| Crystal | Symmetry | System | Theory | Remark | Calculated energy band gap [eV] | experiment |
|---|---|---|---|---|---|---|
| ScGaAl₂N₄ | P-42m | at a pressure of 15 GPa | hybrid DFT (HSE06) | - | 4.43 | - |
| Ge₂N₂O | Cc | uniaxial strain ε = +0.5% along [010] | optB86b-vdW | - | 2.50 | - |
| Y2OTe2 | P-6m2 | +2% uniaxial strain along [0001] | AM05 | - | 0.32 | - |
| GeSiN2O | Cm | - | DFT-PBE | - | 3.42 | - |
| MnCoSi | P63/mmc | - | DFT-PBEsol | - | 0.00 | - |
| SnPb₂Si₃Ge₆ | P31m | biaxially strained by -0.8% in the (0001) plane | DFT (r2SCAN) | - | 0.00 | - |
| HfOS | F-43m | - | hybrid DFT (HSE06) | - | 2.29 | - |
| ScLuO₃ | I4/mcm | - | DFT (r2SCAN) | - | 0.95 | - |
| Li₃V₃NbO₈ | C2/m | - | DFT-PBE | - | 0.00 | - |
| Pt₃ZnO₄ | Pm-3n | lattice parameters set to Pd₃ZnO₄ values | DFT (r2SCAN) | - | 0.00 | - |
| LiAg2SbI6 | P4/m | - | hybrid DFT (HSE06) | - | 0.42 | - |
| In2GaTe3 | - | sheet, on the lattice of In2GaSe3 | DFT-PBEsol | - | 0.83 | - |
| Hf₂ZrO₆ | P-3m1 | - | PBE0@PBE | - | 6.20 | - |
| SrFeCO₂ | P4/mmm | biaxially strained by +2.4% in the (100) plane | DFT (LDA) | - | 0.00 | - |
| ordered CdSe₀.₅Te₀.₅ | R3m | +3% (0001) biaxial strain, out-of-plane dimension fixed | HSEsol | - | 0.93 | - |
| Ga₃P₂Sb | Imm2 | - | GW (G₀W₀@PBE) | - | 1.17 | Ga3P2Sb (alloy, F-43m): band gap 1.65 eV (film) |
| SnGe₂Te₃ | P-3m1 | uniaxial ε_[11-20] = +4.5%, ε⊥ = 0 | DFT (r2SCAN) | - | 0.00 | - |
| ordered Mg₀.₅Hg₀.₅Se | P4/mmm | at a pressure of 1.5 GPa | DFT (LDA) | - | 0.00 | - |
| InGaPSb | R3m | - | DFT-PBE | doubtful: so small a gap may close between the k-points | 0.04 | - |
| AlB3N4 | P-4m2 | +1.5% biaxial strain in the (110) plane | DFT-PBE | - | 3.04 | - |
| zincblende aluminum arsenide | F-43m | - | HSE06+SOC | - | 2.03 | band gap 2.16 eV (298 K) |
| ordered Al₀.₇₅Ga₀.₂₅As | P-43m | biaxially strained by +4.5% in the (111) plane | hybrid DFT (HSE06) | - | 1.22 | unstrained Al0.75Ga0.25As (alloy, F-43m): band gap 2.0 eV (300 K, indirect, Schottky barrier photoresponse) |
| Na₆AsBi | P-6m2 | - | r2SCAN+D3(BJ) | - | 0.31 | - |
| ZnSiO3 | C2/m | - | GW (G₀W₀@PBE) | - | 5.13 | - |
| Au₂P₃ | C2/m | at a pressure of 6 GPa | PW91 | - | 0.00 | - |
| C15 HfCo2 | Fd-3m | spins ferromagnetic | DFT-PBE | - | 0.00 | - |
| CaSnO₂S | P4/mmm | lattice parameters set to CaTiO₂S values | DFT-PBEsol | - | 0.31 | - |
| 51R-silicon carbide | - | biaxially strained by +4.5% in the (0001) plane | DFT-PBEsol | - | 1.56 | unstrained SiC (6H, P63mc): band gap 2.9 eV (300 K, indirect) |
| SrFBr | P4/nmm | lattice parameters set to SrFCl values | DFT (r2SCAN) | - | 5.60 | - |
| stannite Cu₂CdSiTe₄ | I-42m | at a pressure of 4 GPa | hybrid DFT (HSE06) | - | 1.31 | - |
| CuAl2 | P-3m1 | - | DFT (LDA) | - | 0.00 | CuAl2 (CuAl2 type, I4/mcm): band gap 0 eV (a metal, no gap) |
| ZrHfO4 | P-4m2 | - | hybrid DFT (HSE06) | - | 5.90 | - |